Calculated properties

Zr2Co2Pd [Immm] by PET-OMat-S (machine-learned potential) -> bulk modulus 155 GPa
Ba2ZrTiO6 [Cmcm], 2 + 2 superlattice by GLLB-SC -> calculated band gap 4.6 eV [measured: Ba2ZrTiO6 (alloy, Pm-3m): band gap 3.3 eV (diffuse reflectance)]
SrHgBi [P63mc] by PBEsol -> highest zone-centre vibration of the computed cell 128.5 cm⁻¹
GaVO4 [P2/c] by r2SCAN -> mean distance from Ga to its 6 nearest neighbours 1.989 Å
Fe2GaGe [Fm-3m] by BEEF-vdW -> density of states within about 0.4 eV of the Fermi level 1.007 states/eV per atom, largest spin moment on one atom 0.038 μB
BaSnN2 [I-42d] by HSE06 -> calculated band gap 2.6 eV
CrMnP2 [Pmn21] by r2SCAN -> net magnetic moment 0.7 μB per atom
HfNbS2Te2 [P3m1] by r²SCAN+rVV10 -> elastic constant C33 40.41 GPa, elastic constant C44 12.36 GPa, Poisson's ratio (Hill average) 0.219